Calculated properties

At the PBEsol level, Sc2OS2 in P4/nmm (+2.4% biaxial strain in the (001) plane) shows a volume of 17 Å³/atom. At the r2SCAN level, Ba6SSe3Te2 in C2/m shows a volume of 38 Å³/atom. According to PBEsol, Ti3Nb3Ge4 in No. 38 ((001) plane strained biaxially by -1%) has a volume of 16 Å³/atom. According to PET-OMAD-S (machine-learned potential), In2Ge2S7 in No. 227 (at a pressure of 4 GPa) has a volume of 19 Å³/atom. According to AM05, YMgAl4 in No. 216 has a volume of 19 Å³/atom. According to r2SCAN, ZrVS2 in Pmma has a volume of 17 Å³/atom. At the PBEsol level, MgSnS2 in No. 129 shows a volume of 21 Å³/atom. According to PBEsol, Zr4O2SbS in P-6m2 has a volume of 16 Å³/atom. According to PET-OMat-S (machine-learned potential), SrCu2SiS4 in No. 112 has a volume of 22 Å³/atom. According to PBEsol, Mg7Sn in No. 225 ((001) plane strained biaxially by +1%) has a volume of 23 Å³/atom. At the r2SCAN+rVV10 level, PdTe in No. 225 ((001) plane strained biaxially by +1.5%) shows a volume of 22 Å³/atom. Experimentally, unstrained PdTe (P63/mmc) has a volume of 21.17 Å³/atom (diffraction). According to SevenNet-l3i5 (machine-learned potential), ZrSi2 in Cmcm (at 5 GPa) has a volume of 16 Å³/atom. Measurements on ZrSi2 (Cmcm) at ambient pressure find a volume of 16.79 Å³/atom (diffraction). At the r2SCAN level, Au2CuSn4 in No. 12 (at a pressure of 1 GPa) shows a volume of 22 Å³/atom. At the PET-OMat-S (machine-learned potential) level, Ta3Mo4 in I4mm shows a volume of 17 Å³/atom. According to PET-OMAD-S (machine-learned potential), V7Cu in No. 229 has a volume of 13 Å³/atom. According to PET-OMat-S+D3(BJ) (machine-learned potential), β-HgS in F-43m (-2.4% uniaxial strain along [111]) has a volume of 26 Å³/atom. In the lab, unstrained HgS (F-43m) shows a volume of 25.05 Å³/atom (diffraction). According to PET-OMat-S (machine-learned potential), V3Ta2Al in No. 123 has a volume of 15 Å³/atom. At the r2SCAN level, Pd10Au2SeS in No. 139 (+1% uniaxial deformation along [001]) shows a volume of 16 Å³/atom. According to MACE-MPA-0 (machine-learned potential), BaSr3O3 in Imm2 (+1% biaxial strain in the (001) plane) has a volume of 29 Å³/atom. At the PET-MAD-S 1.6 (machine-learned potential) level, Pb3CdTe4 in No. 166 shows a volume of 33 Å³/atom. At the N12 level, MgV2O4 in No. 141 (at a pressure of 2.5 GPa) shows a volume of 10 Å³/atom. Measurements on MgV2O4 (Fd-3m) at ambient pressure find a volume of 10.66 Å³/atom (diffraction). At the TM level, Ni7Hg in No. 225 shows a volume of 12 Å³/atom. According to r2SCAN, NbCu4 in R-3m has a volume of 13 Å³/atom. At the PBEsol level, VIrRhCo in No. 47 shows a volume of 12 Å³/atom.